[rev-vdW-DF2] NH2 adsorbed on N/Ti-terminated TiN(100): net Bader charge on the adsorbate = -0.53 e, work function change on adsorption (one adsorbate per 1.07 nm²) = 0.06 eV, highest harmonic wavenumber of the adsorbate = 3499 cm-1
[rev-vdW-DF2] adsorbed CH₃NH₂ on the Si-terminated (011) surface of MnP-type RhSi (axis convention b < a < c): shortest bond from adsorbate N to surface Si = 1.97 Å, C-H bond length within the adsorbate = 1.10 Å, C-N bond length within the adsorbate = 1.49 Å, N-H bond length within the adsorbate = 1.03 Å
[HSE06+rVV10 on r2SCAN+rVV10 geometries] one Na atom on free-standing monolayer h-BN with a four-atom hole (one N and its three neighbours) whose 6 rim atoms each carry one H, where it lands, in a periodic sheet of 74 atoms: highest filled level relative to the vacuum (on the atom's side) = -3.26 eV, lowest empty level relative to the vacuum (on the atom's side) = -2.04 eV
[r2SCAN+rVV10] BaZrO₃ with the perovskite structure, biaxially strained (001) film, ε = -2%, space group I4/mcm (remark: not checked against measurements): effective coordination number of Zr = 6, largest displacement of Zr from its ideal site = 0.00 Å, largest displacement of O from its ideal site = 0.24 Å
[r2SCAN-D4//ωB97X-D3(BJ)] the gas-phase dissociative electron attachment e⁻ + P(O)H2 → P(O)H + H⁻ (remark: not checked against measurements): thermochemical threshold energy at 0 K = 1.65 eV
[RPBE//rev-vdW-DF2] dissociation of adsorbed CH₃C(CH)CH₂ into adsorbed CH₃C(CH)CH and H on the Al/Ni-terminated NiAl(110) surface (remark: not checked against measurements): reaction energy (each species adsorbed separately) = 0.15 eV
[r2SCAN+rVV10] amorphous Al2O3 with 7.2 F per nm², reaction Al(acac)* + F* + Hacac(g) → Al(acac)2* + HF(g) at a top Al atom (originally bonded to 2 O and 2 F), 1.11 nm² cell (remark: not checked against measurements; crowded by its periodic images; one patch of a glass that a learned potential made; the surface is metastable, as it has a lower form): reaction energy of the ligand's uptake = -0.10 eV
[transition-state theory on r2SCAN-D4//PBE0-D3(BJ)] the gas-phase reaction Zr(OEt)4 + HF → ZrF(OEt)3 + EtOH (remark: not checked against measurements; the saddle lies below the separated products; the reactants first form a complex; the barrier from the reactants' complex may be much higher; at the collision or kT/h limit): log10 of the rate per molecule in s⁻¹ under 100 Pa of the co-reactant (200 °C) = 6.9, log10 of the rate per molecule in s⁻¹ under 100 Pa of the co-reactant (300 °C) = 6.9
[r2SCAN-D4//ωB97X-D3(BJ)] gaseous CHBr3, name: tribromomethane (remark: not checked against measurements): adiabatic ionization energy (the cation is rearranged) = 9.89 eV, adiabatic electron affinity = 1.35 eV, anion vertical detachment energy = 2.69 eV
[r2SCAN + a wind-force scattering model] VSi₂ [P6₂22, hexagonal], migration of a lattice Si atom into a neighboring V_Si site, migration path of 2.65 Å, initial-to-final site vector (0.33, -0.35, 0) in crystal coordinates (remark: this method missed its lab check; the calculated sign isn't robust; its sign is often wrong in transition metals): electron-wind coefficient K, the wind's effective charge times the resistivity (negative if pushed along the electron flow) (current along the jump) = -17 μΩ cm
[PBEsol on r2SCAN+rVV10 geometries] a proton bound to O at the 180° domain wall on (100) in tetragonal PbTiO3, with a and b clamped to SrTiO3, charge +1, defect at (0.5, 0.5, 0) of the non-polar parent's cell, one defect per 65 Å² of wall, wall moving held flat (remark: not checked against measurements): barrier for the same area of wall without the defect = 0.317 eV
[DFT-HSE06] tungstenite (WS₂) [P6₃/mmc, hexagonal], K in an interstitial position (Kᵢ) (remark: a lower state may be missing; this method missed its lab check): highest stable charge = 1 e, lowest stable charge = 0.00 e
[transition-state theory on r2SCAN+rVV10] amorphous Si₃N₄ surface with 4.3 NH₂ nm⁻² and 4.3 NH nm⁻², tricarbonyl(trimethylenemethane)ruthenium adsorbed on a full inhibitor layer of HCOOH (bound by HCOOH + NH2* → CHO2* + NH3; 4.3 per nm²), lateral cell area 1.16 nm², under 10 Pa of gas (remark: not checked against measurements; one patch of a glass that a learned potential made; the slab has a lower form; with estimated vibrations): log10 of the equilibrium fractional coverage by the intact molecule, ignoring reactions (250 °C) = -8.4
[r2SCAN+rVV10 on rescaled rev-vdW-DF2 geometries] Ag_Cu in Cu(110) (site depth 1.2 Å) (remark: the same calculation in rev-vdW-DF2 missed its lab check on pure metals): substitution energy (Ag taken from solid Ag, Cu returned to solid Cu) = 0.31 eV, segregation energy (from the like site 3.7 Å deep, negative if this site is favored) = -0.20 eV
[PBEsol on r2SCAN geometries] CaF₂ [Fm3̄m, cubic], γ-line for a rigid shift of 1/2[11̄0] on the (110) plane, cut between adjacent atomic planes with a spacing of 1.92 Å (remark: not checked against measurements): unstable stacking fault energy (relaxed only along the normal) = 1328 mJ/m²
[B2GP-PLYP-D3(BJ)//ωB97X-D3(BJ)] the gas-phase dissociative electron attachment e⁻ + AlMe3(AsH3) → AlMe3⁻ + AsH3 (remark: not checked against measurements): thermochemical threshold energy at 0 K = 0.49 eV
[DD-RSH-CAM] YAG (Y3Al5O12) [Ia-3d], interstitial Cu: distance from the Cu atom to its nearest neighbour, O (charge +3) = 1.84 Å, distance from the Cu atom to its nearest neighbour, O (charge +2) = 1.82 Å, distance from the Cu atom to its nearest neighbour, O (charge +1) = 1.78 Å, distance from the Cu atom to its nearest neighbour, O (charge -1) = 2.01 Å
[r2SCAN + T-matrix and Boltzmann transport] MgO [Fm3̄m, cubic], As incorporated on the O sublattice (As_{O}), -1 charge state, 1 × 10²⁰ defects per cm³, excluding phonon scattering by free carriers (remark: this method missed its lab check on dopants that give free carriers; the defect's scattering is probably a little low): reduction of the lattice thermal conductivity at 300 K = 34 %, added thermal resistivity at 300 K = 9.6 m K/kW
[HISS] near-interface N-Si2 dangling bond in the Si₃N₄/Si(001) system, within non-crystalline Si₃N₄, 1.4 Å from interface no. 2 (remark: one site in one model; shallow levels aren't counted): stable charge across the gap of Si = -1 e
[scalar-relativistic LDA] neutral Ca atom interacting with a neutral La atom in vacuum, lowest-energy electronic solution found, vs. two non-interacting atoms (remark: not checked against measurements): interaction energy (2 Å apart) = 2.819 eV, interaction energy (2.2 Å apart) = 0.637 eV, interaction energy (2.4 Å apart) = -0.250 eV, interaction energy (2.6 Å apart) = -0.764 eV, interaction energy (2.8 Å apart) = -1.004 eV
[DFT-PBEsol] RuSb [Pnma]: lattice constant a = 5.8366 Å, lattice constant b = 3.8247 Å, lattice constant c = 6.5008 Å; vs measured: a = 5.961, b = 3.702, c = 6.58 Å (diffraction, on the paper's own axes)
[transition-state theory on PBEsol] Ru self-adatom on Ru(0001) with 25 at.% Ge in the outermost layer (remark: not checked against measurements; the added element's arrangement is assumed): rate per path of hopping in the easiest direction (25 °C) = 900 s⁻¹, rate per path of hopping in the easiest direction (100 °C) = 79000 s⁻¹, rate per path of hopping in the easiest direction (250 °C) = 1.3e+07 s⁻¹, rate per path of hopping in the easiest direction (400 °C) = 2.2e+08 s⁻¹
[scalar-relativistic Hartree-Fock] neutral Cl atom interacting with a neutral Xe atom in vacuum, lowest electronic state found, unrestricted calculation (remark: unlike r2SCAN's): net number of unpaired spins (0.25 Å apart) = 5, net number of unpaired spins (0.4 Å apart) = 3, net number of unpaired spins (0.45 Å apart) = 3
[r2SCAN+rVV10] free-standing Hf₀.₅Zr₀.₅O₂ slab (parent phase: polar orthorhombic Pca21, orientation: (001), cation layers: 6), polar axis ∥ c, alternating Hf/Zr planes, 2 × (O → 2 F) per face per 26 Å², +/− faces from as-cut P (remark: not checked against measurements; the film left that phase as it relaxed, and what it became depends on the search): mean bond length of F bound to 2 cations (at the polarization's negative face) = 2.11 Å, mean Bader charge of F bound to 2 cations (at the polarization's negative face) = -0.74 e, mean bond length of O bound to 3 cations (at the polarization's negative face) = 2.07 Å, mean Bader charge of O bound to 3 cations (at the polarization's negative face) = -1.29 e
[CCSD(T)//ωB97X-D3(BJ)] gaseous InMe3(NH3), name: amminetrimethylindium (remark: not checked against measurements; the ion is at best metastable; a dipole-bound anion wouldn't show in this basis): adiabatic electron affinity (the anion is in loosely held pieces) = -0.17 eV
[scalar-relativistic CCSD(T)] neutral Sr atom interacting with a neutral Bi atom in vacuum, lowest-energy electronic solution found, vs. two non-interacting atoms (remark: not checked against measurements; lacks spin-orbit coupling, which matters here): interaction energy (1.8 Å apart) = 16.17 eV, interaction energy (2 Å apart) = 8.032 eV, interaction energy (2.2 Å apart) = 3.814 eV, interaction energy (2.4 Å apart) = 1.672 eV
[one-shot HSE06 on r2SCAN+rVV10 orbitals and geometries] free-standing rock-salt (Fm-3m) GaN(110) slab with 12 cation layers, bare surfaces (remark: not checked against measurements; it may have no barrier to the lower form; only metastable; the k-mesh can miss a band edge): electron affinity (from the bulk band edge, mean of both faces) = 4.33 eV
[RPBE] LiPt [P-6m2]: lattice constant a = 2.7797 Å, lattice constant c = 4.2749 Å; vs measured: a = 2.728, c = 4.226 Å (diffraction)
[DFT (LDA)] wurtzite-type GaN with yttrium substituted on 33.3% of the cation sites, (0001) epitaxial film, biaxial strain of +1%, alloy modelled by one Ga₃₂Y₁₆N₄₈ SQS, spatially uniform P reversal passing through hexagonal BN-like layers (remark: not checked against measurements): switching barrier = 280.0 meV per formula unit, energy of the reversed state relative to the start, with the dopants left in place = -0.2 meV per formula unit
[B2GP-PLYP-D3(BJ)//ωB97X-D3(BJ)] the gas-phase dissociative ionization e⁻ + SiF3(OAc) → SiF2(OAc) + F⁺ + 2 e⁻ (remark: not checked against measurements): thermochemical threshold energy at 0 K = 24.30 eV
[rev-vdW-DF2] ethanoic acid adsorbed on an uncovered tantalum (110) surface, not dissociated, surface concentration 0.81E14 cm-2 (remark: the same calculation in r2SCAN+rVV10 missed its lab check; at best metastable, as a reacted form is lower in r2SCAN+rVV10): adsorption energy (negative if bound) = -2.23 eV
[r2SCAN+rVV10] P42/nmc Hf₀.₅Zr₀.₅O₂ containing 3.12% uncompensated V_O per O site, film constrained in plane to the (111) net of the polar phase, biaxially strained by +2%, own lowest-energy orientation, alloy modeled by one Hf₁₆Zr₁₆O₆₂ SQS (remark: the tetragonal cell is distorted, and is tetragonal only on average): mean Bader charge of Hf = 2.73 e, mean Bader charge of Zr = 2.55 e, mean Bader charge of O = -1.36 e